hybrid DFT (HSE06) gives rhombohedral LiRuF6 (space group R-3, No. 148) a volume per atom of 14 Å3/atom.
DFT (PBEsol) predicts that orthorhombic TaWMo2As4 (space group Pmm2, No. 25) has a volume per atom of 16 Å3/atom.
r2SCAN+SOC gives CaAuLi (space group Cm) a volume per atom of 22 Å3/atom.
MS-PBEl predicts that tetragonal HfV2Ga4 (space group I4/mmm, No. 139) has a volume per atom of 15 Å3/atom.
PET-OMat-S (machine-learned potential) predicts that YCuTe2 (space group P2/m) has a volume per atom of 28 Å3/atom.
SevenNet-l3i5 (machine-learned potential) predicts that hexagonal LaCu2Zn3 (space group P6/mmm, No. 191) has a volume per atom of 17 Å3/atom.
Measurements on BP (F-43m) find a volume of 11.77 Å³/atom (diffraction). DFT-LDA predicts that hexagonal boron phosphide (BP) (space group P-6m2, No. 187) has a volume per atom of 10 Å3/atom.
DFT (PBEsol) gives orthorhombic MgZr3 (space group Fmmm, No. 69) a volume per atom of 22 Å3/atom.
AM05 gives ZnLa2 (space group P4/mmm) a volume per atom of 28 Å3/atom.
DFT (PBEsol) gives PdPtZn10 (space group C2/m) a volume per atom of 14 Å3/atom.
MACE-MPA-0 (machine-learned potential) predicts that Mg2PdAuAl (space group C2/c) has a volume per atom of 18 Å3/atom.
DFT (r2SCAN) predicts that rhombohedral KTlPb2Cl6 (space group R3, No. 146) has a volume per atom of 33 Å3/atom.